According to PET-OMat-S (machine-learned potential), As3Pd4Sr2 [I-4m2, #119] has an elastic constant C44 of 25.81 GPa, a Poisson's ratio (Hill average) of 0.353, a longitudinal speed of sound in a polycrystal of 4.022 km/s, a transverse speed of sound in a polycrystal of 1.919 km/s and an elastic Debye temperature of 231.9 K. According to PET-MAD-S 1.6 (machine-learned potential), MgOZr3 [Cmcm, #63] has a lowest optical phonon at the zone centre (negative if imaginary) of 97.17 cm⁻¹. According to rMS-RPBEl, Al2C2Cr3Nb [P3m1, #156] (-3% equibiaxial strain in (0001), other strain components zero) has a calculated band gap of 0.00 eV. According to SCAN, Cd6Hg2S7Se [P3m1, #156] (under biaxial strain of +2% in the (11-20) plane) has a calculated band gap of 0.43 eV. At the SCAN level, BaScGeF [P4/nmm] (remark: doubtful) shows a hole mass (harmonic mean over directions) of 4.441 m_e. At the r2SCAN level, Ba2Ca2SbBiSe [I4mm] shows a hole mass (harmonic mean over directions) of 0.460 m_e. At the BEEF-vdW level, C20H20F6O4PS12 [P-1, #2] shows a calculated band gap of 0.00 eV. Measurements on Ga2O3 (beta, monoclinic, C2/m) find an electron mass of 0.28 m_e. According to PBEsol, Ga2O3 [C2/m] has an electron effective mass of 0.24 electron masses. At the TM level, BaSrNiVO6 [F-43m] shows a formation energy of -2.37 eV per atom. At the r2SCAN level, B3Ru2 [P63/mmc, #194] (at p = 10 GPa) shows a density of states within about 0.2 eV of the Fermi level of 0.182 states/eV per atom. At the HISS+SOC level, UCd2O5 [C2/c] (+3% biaxial strain in the (001) plane, other dimensions held) shows a calculated smallest direct gap of 4.506 eV. At the LDA level, Co3FeMnNi3 [P4mm, #99] (under biaxial strain of +1.2% in the (001) plane) shows a calculated band gap of 0.00 eV. According to PET-OMAD-S (machine-learned potential), AgCu4Ga2LiS8 [Amm2, #38] (under biaxial strain of +1% in the (010) plane) has a volume of 18.6 Å³ per atom. At the PBEsol level, LaRhPtSi2 [P4/nmm] shows a lowest optical phonon at the zone centre (negative if imaginary) of 86.33 cm⁻¹. At the LDA level, Hf6ZrTiAs2 [P4/mmm] shows a density of states within about 0.2 eV of the Fermi level of 1.057 states/eV per atom. At the PBEsol+DMFT level, spinel nickel orthogermanate (-1.5% [110] uniaxial strain) shows a largest lasting moment of a d shell in the paramagnet of 1.873 μB and a largest instantaneous moment of a d shell of 1.907 μB.